crystal	space group	method	optical dielectric constant ε_∞ calculated with HSE06	expt.
sodium disilicate	P2_1, No. 4	HSE06, on the structure from r²SCAN	2.25	-
lead(II) telluride	Cmcm, No. 63	HSE06, on the structure from rev-vdW-DF2	19.30	PbTe (Fm-3m): electronic permittivity 32.8
TlInGaI3	P2_1/m, No. 11	HSE06, on the structure from r²SCAN+rVV10	7.56	-
GdMnFeO5	Pbam	HSE06, on the structure from r²SCAN	5.34	-
K2V4O10(SeO3)	P1, No. 1	HSE06, on the structure from r²SCAN	3.35	-
PtSnSe	P2_13, No. 198	HSE06, on the structure from r²SCAN+rVV10	19.73	-
MoB2S4	P-6m2, No. 187	HSE06, on the structure from r²SCAN+rVV10	8.08	-
GeSe	Cmc21	HSE06, on the structure from r²SCAN+D4	11.50	-
calcium metaborate(II)	-	HSE06, on the structure from r²SCAN	2.68	-
β-tin(II) selenide	Cmcm, No. 63	HSE06, on the structure from rev-vdW-DF2	20.71	SnSe (Pnma): electronic permittivity 18 (single crystal, along b, 295 K, far-infrared reflectance)
Nb2MoO8	P21	HSE06, on the structure from r²SCAN+rVV10	5.31	-
β-silicon carbide	-	HSE06, on the structure from r²SCANh	6.37	electronic permittivity 6.52 (3C, 300 K)
germanium monotelluride	P2_13, No. 198	HSE06, on the structure from r²SCAN+rVV10	33.58	GeTe (R3m): electronic permittivity 36 (295 K)
2H-molybdenum ditelluride	P6_3/mmc, No. 194	HSE06, on the structure from r²SCAN+rVV10	14.88	electronic permittivity 8.4 (2H, along c, from reflectance at 1.6 um, at liquid-nitrogen temperature)
2H-molybdenum diselenide	P6_3/mmc, No. 194	HSE06, on the structure from r²SCAN+rVV10	12.46	electronic permittivity 17.1 (2H, in the basal plane, infrared reflectivity)
K3TaNb2(BO3)6	P-1	HSE06, on the structure from r²SCAN	3.15	-
ordered Sn2SiSe1.5S2.5	P1, No. 1	HSE06, on the structure from r²SCAN+rVV10	7.80	-
In6MoO12	R-3, No. 148	HSE06, on the structure from r²SCAN	4.78	-
Ti6Sn7O26	P-42_1m, No. 113	HSE06, on the structure from r²SCAN	4.71	-
AlGeF5	P2_12_12_1, No. 19	HSE06, on the structure from r²SCAN	2.32	-
AlSnF5	P2_1, No. 4	HSE06, on the structure from r²SCAN	2.51	-
FeAuO2	R-3m, No. 166	HSE06, on the structure from r²SCAN+U	8.60	-
BaSn7S8	R3, No. 146	HSE06, on the structure from r²SCAN+rVV10	8.64	-
RbErCdCl6	P312	HSE06, on the structure from r²SCAN+rVV10	2.45	-